First-principles data

When Al5NAs4 [Imm2] is calculated with vdW-DF-C09, the density of states within about 0.4 eV of the Fermi level is 0.034 states/eV per atom. When Al2SSe2 [Cc, monoclinic] (-1% biaxial strain in the (010) plane) is calculated with r2SCAN meta-GGA, the volume is 24.0 Å³/atom. When Sn2TiTe6 [R-3, rhombohedral] is calculated with rVV10 (remark: doubtful: it relaxed to a cell whose proportions differ from the given one's by over 8%), the density of states within about 0.2 eV of the Fermi level is 0.785 states/eV per atom, the shear modulus (Hill average) is 8.20 GPa, the Young's modulus (Hill average) is 22.96 GPa, the elastic constant C11 is 62.76 GPa, the elastic constant C12 is 26.43 GPa and the elastic constant C13 is 31.16 GPa. We ran N12 on CaScGa [P63/mmc, hexagonal] and found that its volume is 22.7 Å³/atom. When Ga5NAs4 [I-4m2, tetragonal] is calculated with GFN1-xTB (tight binding), the shear modulus (Hill average) is 31.07 GPa, the Young's modulus (Hill average) is 79.90 GPa, the elastic constant C11 is 116.4 GPa, the elastic constant C12 is 29.71 GPa, the elastic constant C13 is 45.17 GPa and the elastic constant C33 is 87.98 GPa. We ran DFT-LDA on ordered Zr0.5Hf0.5Ga3 [P4/mmm, tetragonal] and found that its volume is 16.2 Å³/atom. When BaAl2O4 (P63) is measured, the optical gap is 6.5 eV (roughly, at 10 K, by ultraviolet excitation spectroscopy, on a powder). We ran HISS on BaAl2O4 (barium aluminate) [C2, monoclinic] (-1.2% uniaxial strain along [001]) and found that its calculated band gap is 6.59 eV. When CaAl2Te4 [P4/nbm] (+1% biaxial strain in the (001) plane, other dimensions held) is calculated with r2SCAN meta-GGA, the static dielectric constant is 13.7. Measurements on CsNO2 (Pm-3m) find a formation enthalpy of -85 kcal/mol (298 K). When CsNO2 (cesium nitrite) [Imm2, orthorhombic] is calculated with r2SCAN meta-GGA, the formation energy is -0.99 eV/atom. When W4GaC2As [P-6m2, hexagonal] is calculated with HSE06 hybrid DFT, the density of states within about 0.2 eV of the Fermi level is 0.451 states/eV per atom. When Ga2BN2P [Imm2, orthorhombic] (+1% uniaxial strain along [001]) is calculated with PET-MAD-S 1.6 (machine-learned potential), the mean lattice thermal conductivity at 300 K is 74.29 W/(m K) and the mean lattice thermal conductivity at 300 K with a single isotope of each element is 80.02 W/(m K). When YScAl2N4 [P2/m, monoclinic] (+3.6% biaxial strain in the (001) plane) is calculated with PET-MAD-S 1.6 (machine-learned potential), the energy relative to the unstrained cell is 41.41 meV/atom and the mean in-plane stress, positive in tension is 16.34 GPa. We ran SevenNet-0 (machine-learned potential) on Sr2MnO3 [Immm, orthorhombic] and found that its lowest optical phonon at the zone centre (negative if imaginary) is 71.27 cm⁻¹. We ran DFT (PBEsol) on Al4InP3Se3 [Pmm2] (on the lattice of Al4GaP3Se3) (remark: doubtful) and found that its static dielectric constant is 10.3. When K2Ag2ZrS4 [C222, orthorhombic] is calculated with MACE-MPA-0 (machine-learned potential), the formation energy is -1.00 eV/atom. We ran DFT (PBEsol) on AgIn3Sb2Te2 [P-4m2] (+2% biaxial strain in the (001) plane) and found that its energy relative to the unstrained cell is 3.796 meV/atom and its mean in-plane stress, positive in tension is 0.871 GPa. When BaSrLuAsO6 [F-43m, cubic] is calculated with mBEEF, the mean electron effective mass is 0.39 m_e. When LaHfAu2Ga2 [P-6m2, hexagonal] is calculated with SCAN+rVV10, the density of states within about 0.2 eV of the Fermi level is 0.637 states/eV per atom. We ran HISS on Pd3Ge [I4/mcm, tetragonal] and found that its calculated band gap is 0.00 eV. When ordered Si0.5Sn0.25Ge0.25 [Cc, monoclinic] (-2% uniaxial strain along [001]) is calculated with DFT-LDA, the energy relative to the unstrained cell is 3.829 meV/atom and the uniaxial stress, positive in tension is -2.662 GPa. When Zn2Si2PSb3 [C2, monoclinic] is calculated with r2SCAN meta-GGA, the lowest optical phonon at the zone centre (negative if imaginary) is 68.03 cm⁻¹. We ran r2SCAN meta-GGA on HfCuP [P-6m2] and found that its lowest optical phonon at the zone centre (negative if imaginary) is 114.1 cm⁻¹. We ran SevenNet-l3i5 (machine-learned potential) on Li6PO5I [F-43m] and found that its shear modulus (Hill average) is 32.37 GPa, its Young's modulus (Hill average) is 81.31 GPa, its elastic constant C11 is 96.46 GPa, its elastic constant C12 is 34.99 GPa, its elastic constant C44 is 33.51 GPa and its Poisson's ratio (Hill average) is 0.256. When LaCuTe [P-6m2] (on the lattice of LaPdTe) is calculated with rev-vdW-DF2 (remark: without LO-TO splitting), the highest zone-center phonon frequency is 156 cm-1.